DFT results

With r2SCAN, we obtain for BaPdCuSi (R3m) a phonon-limited resistivity at 300 K of 22.2 μΩ cm.

With r2SCAN, we obtain for CaMg₅P₄ (calcium magnesium phosphide) (P3̄m1) a computed band gap of 1.67 eV.

With vdW-DF-cx, we obtain for AlSiCN (P3m1) (-1.2% biaxial strain in the (0001) plane) an energy relative to the unstrained cell of 4.991 meV/atom and a mean in-plane stress, positive in tension of -6.431 GPa.

Calculations on Zn3Al2S5Se (R3) with r2SCAN yield a static dielectric constant of 8.1.

With HSE06, we obtain for Sn₂Si₄GeC (Cmm2) a density of states within about 0.4 eV of the Fermi level of 0.057 states/eV per atom.

Calculations on BaSr₂NiO₄ (barium strontium nickel oxide) (C2/c) (7.5 GPa) with HSE06 yield a lattice constant a of 11.19 Å, a lattice constant b of 7.488 Å, a lattice constant c of 6.562 Å, a density of 5.910 g/cm³, a mean distance to the nearest neighbour of 2.171 Å and a shortest distance from Sr to its first shell of neighbours of 2.519 Å.

With PBEsol+SOC, we obtain for ZrWCoSi₂ (zirconium tungsten cobalt silicide) (I4̄m2) a magnetic moment of 0.26 μB per atom.

Calculations on LuBiO₄ (lutetium bismuth oxide) (P2/c) with PBEsol yield a lowest optical phonon at the zone centre (negative if imaginary) of 39.43 cm⁻¹.

With PBEsol, we obtain for Zr₂MoC (zirconium molybdenum carbide) (P6̄m2) (remark: without LO-TO splitting) a highest zone-center phonon of 612 cm⁻¹.

Calculations on Cu3P2 (P-4m2) with MACE-MPA-0 (machine-learned potential) yield a bulk modulus of 108 GPa.

Calculations on Heusler InNi₂Zr with AM05 (remark: without LO-TO splitting) yield a highest zone-center phonon of 205 cm⁻¹.

With r2SCAN, we obtain for SrAs₃ (strontium arsenide) (C2/m) (in the BaAs₃ lattice) a density of states within about 0.2 eV of the Fermi level of 0.044 states/eV per atom.

With PBEsol, we obtain for Sc2In2AlN5 (R-3m) a hole mass (harmonic mean over directions) of 0.638 m_e, a shear modulus (Hill average) of 119.1 GPa, a Young's modulus (Hill average) of 299.5 GPa, an elastic constant C11 of 387.8 GPa and an elastic constant C12 of 132.1 GPa.

With HSE06, we obtain for Co₂Ru₂YLaB₄ (C222) (+1.5% uniaxial strain parallel to [100]) (remark: without LO-TO splitting) a highest zone-center phonon of 756 cm⁻¹.

Calculations on the La-Ag-Ga compound La₂AgGa₃ (P3m1) with HISS+SOC yield a density of states within about 0.2 eV of the Fermi level of 0.162 states/eV per atom.

With optB88-vdW, we obtain for cuprite (Cu₂O) (+2.25% uniaxial strain parallel to [111]) a volume of 13.2 Å³ per atom. When unstrained Cu2O (Pn-3m) is measured, the volume is 12.97 Å³/atom (diffraction).

With HSE06, we obtain for BeCu₂Cl₄ (beryllium copper chloride) (I4̄2m) (4 GPa) (remark: without LO-TO splitting) a highest zone-center phonon of 574 cm⁻¹.

Calculations on the Mg-Li compound MgLi₅ (P6̄2m) with PBEsol yield a density of 0.814 g/cm³, a mean distance to the nearest neighbour of 3.041 Å, a lattice constant a of 5.271 Å, a lattice constant c of 5.004 Å and a mean distance from the Li site to its 12 nearest neighbours of 3.050 Å.

Calculations on Li₂TaNbO₆ (lithium tantalum niobium oxide) (Amm2) ((001) in-plane biaxial strain of +1%) with AM05 yield a computed smallest direct gap of 3.314 eV.

With HSE06, we obtain for MgCd₂HgS₄ (magnesium cadmium mercury sulfide) (I4̄2m) ((001) in-plane biaxial strain of -1%) a computed smallest direct gap of 2.194 eV.

With PBEsol, we obtain for CsAgC₂ (cesium silver carbide) (P4/mmm) a shear modulus (Hill average) of 12.24 GPa, a Young's modulus (Hill average) of 31.89 GPa, an elastic constant C11 of 22.70 GPa, an elastic constant C12 of 13.71 GPa and an elastic constant C13 of 0.80 GPa.

Calculations on Cs₂Pt₃Se₄ (cesium platinum selenide) (Fmmm) with HSE06 yield a formation energy of -0.90 eV per atom.

With r2SCAN, we obtain for the Zn-Sn compound ZnSn₃ (I4/mmm) a formation energy of 0.28 eV per atom.

Calculations on Sc2Te (I4/mmm) (-3% biaxial strain in the (001) plane) with r2SCAN yield a volume of 21.8 Å³ per atom.